| formula | space group | case | experiment | theory | remark | result |
|---|---|---|---|---|---|---|
| Pt3Ag5 | No. 65 | - | - | EAM (force field) | - | mean atomic volume 15.6 Å3/atom |
| KNbO3 | No. 99 | +5.4% shear strain between [110] and [001] | - | DFT (LDA) | - | calculated Eg 1.54 eV |
| Au4Zn | No. 139 | - | - | DFT-r2SCAN | - | formation energy from the elements -0.10 eV/atom |
| Nb5RuGe2 | No. 115 | - | - | DFT-PBEsol | - | lowest zone-center optical phonon frequency (negative if imaginary) 136.2 1/cm |
| TiPt3S8 | No. 164 | - | - | PET-OMat-S (machine-learned potential) | doubtful: it includes the strain energy of another functional's geometry | formation energy from the elements -0.59 eV/atom |
| Mg2ScTaO6 | No. 146 | - | - | DFT-PBEsol | - | electron effective mass 1.72 m₀ |
| Ni4Au2Ag3 | No. 12 | on the lattice of Pd4Au2Ag3 | - | DFT-PBEsol | - | magnetic moment 0.16 μ_B/atom |
| ZrNi2SiGe | No. 107 | - | - | vdW-DF-C09 | doubtful: it includes the strain energy of another functional's geometry | formation energy from the elements -0.71 eV/atom |
| LaAgIn5 | P4/mmm | -2.25% biaxial strain in the (001) plane | - | PET-MAD-S 1.6 (machine-learned potential) | - | strain energy 4.407 meV/atom; average in-plane stress (tensile positive) -1.191 GPa |
| Ca6Si2NF | No. 225 | - | - | WC | - | mean atomic volume 21.2 Å3/atom |
| Ta2PdSb3 | No. 115 | - | - | DFT-PBEsol | - | formation energy from the elements -0.16 eV/atom |
| N | No. 20 | at 1 GPa | N2 (Pa-3): optical gap = 8.5 eV (film, 6 K, VUV absorption) | HSE06+D3 | - | calculated lowest direct bandgap 9.531 eV; median photon energy of the optical transitions 13.86 eV |
| In2Al3PAs4 | No. 44 | +3% biaxial strain in the (001) plane, other dimensions held | - | WC | - | strain energy 19.74 meV/atom; average in-plane stress (tensile positive) 3.986 GPa |
| Zr2Al3Ga | No. 69 | - | - | DFT-r2SCAN | - | density ρ 5.196 g/cm3; lattice parameter a 6.490 Å; b-axis lattice constant 8.709 Å; c lattice constant 15.07 Å; mean distance between the aluminum site and the 3 closest atoms 2.516 Å |
| HfVS2Se2 | No. 164 | - | - | rMS-RPBEl | - | electronic density of states near the Fermi level (within about 0.2 eV) 0.285 states/eV per atom; spin polarisation near the Fermi level 83.07 %; maximum spin magnetic moment on a single atom 1.419 Bohr magnetons |
| Zn2GaAl | No. 12 | -2.4% biaxial strain in the (001) plane | - | DFT-HSE06 | doubtful | strain energy 5.354 meV/atom |
| Nb2MoWS10 | P-4m2 | - | - | DFT-PBEsol | doubtful | electronic density of states near the Fermi level (within about 0.4 eV) 0.382 states/eV per atom |
| Os4O5 | No. 63 | on the lattice of Fe4O5 | - | r²SCAN+rVV10 | - | electronic density of states near the Fermi level (within about 0.4 eV) 0.727 states/eV per atom |
| Mg2AlVO6 | No. 146 | - | - | SevenNet-l3i5 (machine-learned potential) | - | bulk modulus B0 154 GPa |
| Ti3TaAl2N2 | No. 187 | - | - | optB88-vdW | - | electronic density of states near the Fermi level (within about 0.4 eV) 0.446 states/eV per atom |
| MgCd3Se3Te | Amm2 | on the lattice of MgZn3Se3Te | - | DFT-HSE06 | doubtful: a control may not isolate what it is meant to, or may not be quite as described | calculated Eg 1.78 eV |
| Ti | No. 191 | - | Ti (P63/mmc): volume = 17.64 Å³/atom (diffraction) | DFT (LDA) | - | mean atomic volume 15.9 Å3/atom |
| VFe2Al | No. 225 | +1% biaxial strain in the (001) plane | - | DFT-PBEsol | - | mean atomic volume 11.4 Å3/atom |
| Cs2SrSnGeSe4 | No. 8 | - | - | mBEEF | - | electron effective mass 0.46 m₀ |